Simulation summary

ringwoodite (magnesium orthosilicate) ([110] axis strained uniaxially by -2.4%) was studied in mBJ, where its calculated energy band gap equals 7.01 eV. As measured, unstrained Mg2SiO4 (forsterite, Pnma) has a band gap of 8.7 eV (300 K, normal-incidence specular reflectance).
Within SevenNet-0 (machine-learned potential), TiRu$_{2}$IrO$_{8}$ (No. 10) ([100] axis strained uniaxially by -0.8%) is found to have a volume per atom of 10.8 A^3/atom.
Within MS2, WMo3Te8 (P-6m2) (remark: doubtful: it includes the strain energy of another functional's geometry) is found to have a formation enthalpy of -0.23 eV per atom.
ScInGaN$_{3}$ (No. 164) (fixed ScInAlN$_{3}$ cell) was studied in DFT-HSE06, where its calculated minimum direct energy gap equals 2.354 eV.
MgZrBi$_{2}$ (No. 166) ([0001] axis strained uniaxially by -1%) was studied in DFT-PBEsol, where its average transverse strain equals 0.385 %.
CdZnTe2 (P3m1) (at 3 GPa) was studied in DFT-PBE (remark: without LO-TO splitting), where its highest optical phonon frequency at Γ equals 199 cm^-1.
Within MACE-MPA-0 (machine-learned potential), BaSrHfSnO$_{6}$ (No. 131) is found to have a K$_{0}$ of 145 GPa.
Within DFT-PBEsol, PdCo3GeSi3 (R3) is found to have a volume per atom of 11.7 A^3/atom.
Within revPBE, a 2D form of Ge$_{4}$NH$_{4}$Br (remark: doubtful: it includes the strain energy of another functional's geometry) is found to have a formation enthalpy of 0.27 eV per atom.
MgLi2 (Fd-3m) (-1% biaxial strain in the (001) plane) was studied in DFT-PBEsol, where its electronic density of states near the Fermi level (within about 0.2 eV) equals 0.524 states/eV per atom, its total energy per atom referenced to zero strain equals 0.638 meV/atom and its mean in-plane stress σ$_{∥}$ (positive = tensile) equals -0.423 GPa.
Within DFT (LDA), TlI (Cmcm) is found to have a shear modulus (VRH average) of 9.67 GPa, a Hill Young's modulus E$_{H}$ of 25.42 GPa and a VRH Poisson's ratio of 0.314.
zinc-blende tungsten carbide was studied in SevenNet-l3i5 (machine-learned potential), where its volume per atom equals 13.1 A^3/atom. In experiments on WC (P-6m2), the volume is 10.38 Å³/atom (300 K, diffraction).
wurtzite gallium nitride ([11-20] axis strained uniaxially by +1.5%) was studied in DFT-PBEsol, where its static ε$_{r}$ equals 10.6. Experiment gives unstrained GaN (wurtzite, P63mc) a static permittivity of 9.
orthorhombic yttrium chromite was studied in DFT-HSE06 (remark: not the ground state), where its calculated energy band gap equals 4.06 eV.
Pb$_{2}$TiSnO$_{6}$ (No. 123) was studied in SevenNet-l3i5+D3(BJ) (machine-learned potential), where its volume per atom equals 13.0 A^3/atom.
Within PET-MAD-S 1.6 (machine-learned potential), titanium monosilicide (TiSi) (No. 225) is found to have a formation enthalpy of -0.48 eV per atom. Experimentally, TiSi (Pnma) has a formation enthalpy of -143 kJ/mol (mass spectrometry).
LaYAl$_{2}$O$_{6}$ (No. 121) ([001] axis strained by -4.5%, remaining dimensions unchanged) was studied in DFT-PBE (remark: doubtful), where its hole conductivity effective mass (directional harmonic mean) equals 1.998 m_0.
lonsdaleite-type tin was studied in DFT-r2SCAN, where its K$_{0}$ equals 44 GPa. Experiment gives Sn (β, I41/amd) a bulk modulus of 58.2 GPa (293 K).
ordered WGe$_{0.5}$Si$_{1.5}$ (No. 8) was studied in DFT-PBE, where its electronic density of states near the Fermi level (within about 0.2 eV) equals 0.127 states/eV per atom.
Within DFT-PBEsol, ditantalum silicide (Ta$_{2}$Si) (No. 140) ((001) biaxial strain, ε$_{∥}$ = +1.5%, ε$_{⊥}$ = 0) is found to have a calculated energy band gap of 0.00 eV. Measurements on unstrained Ta2Si (I4/mcm) find a band gap of 0 eV (metallic, no gap).
Within DFT-PBEsol, YScPt$_{2}$Ga$_{10}$ (No. 47) is found to have an electronic density of states near the Fermi level (within about 0.4 eV) of 0.338 states/eV per atom.
Within PBEsol+D3, ordered CdTe$_{0.25}$Se$_{0.75}$ (No. 215) (fixed Hg$_{4}$TeSe$_{3}$ cell) is found to have a VRH Poisson's ratio of 0.390, a longitudinal sound velocity v$_{l}$ (polycrystalline) of 3.396 km/s, an aggregate shear-wave velocity V$_{S}$ of 1.444 km/s and an elastic Debye temperature θ$_{D}$ of 157.3 K.
Within DFT-PBE, CsAu$_{3}$O$_{2}$ (No. 164) is found to have a volume per atom of 28.9 A^3/atom.
Within DFT (LDA), ordered KHg$_{0.5}$Zn$_{0.5}$As (No. 187) is found to have a volume per atom of 26.4 A^3/atom.
Within DFT-PBE, TaWSi$_{2}$ (No. 47) (under 3 GPa) is found to have an electronic density of states near the Fermi level (within about 0.2 eV) of 0.517 states/eV per atom and an average Fermi velocity of 6.715 10⁵ m/s.
Within WC, a 2D form of ordered W$_{0.5}$Mo$_{0.5}$S$_{1.5}$Te$_{0.5}$ (remark: doubtful) is found to have an E$_{vac}$ − E$_{CBM}$ of 4.42 eV.
tetrataenite (NiFe) ((001)-plane biaxial strain: -1.5%) was studied in AM05, where its magnetic moment per atom equals 1.58 μB/atom. In the lab, unstrained Fe0.5Ni0.5 (alloy, Fm-3m) shows a saturation moment per atom of 1.56 μB (single crystal, 300 K, disordered, volume magnetization).
La$_{4}$Rh$_{3}$ (No. 220) was studied in revPBE, where its electronic density of states near the Fermi level (within about 0.4 eV) equals 0.580 states/eV per atom.
Within HSEsol, Sc$_{3}$InAl$_{2}$N$_{6}$ (No. 8) ((001)-plane biaxial strain: +1.5%) is found to have a calculated energy band gap of 2.25 eV.
Mo3Co3SnGeSi2 (Pm) was studied in PET-OMat-S (machine-learned potential), where its volume per atom equals 14.8 A^3/atom.
Ca$_{2}$LaCP (No. 99) ((001)-plane biaxial strain: -1.5%) was studied in WC, where its electronic density of states near the Fermi level (within about 0.2 eV) equals 0.075 states/eV per atom.
Within GW (G₀W₀@PBE), Tl2InGaSe4 (I-42m) (+4.5% uniaxial strain along [001]) is found to have a calculated energy band gap of 1.54 eV.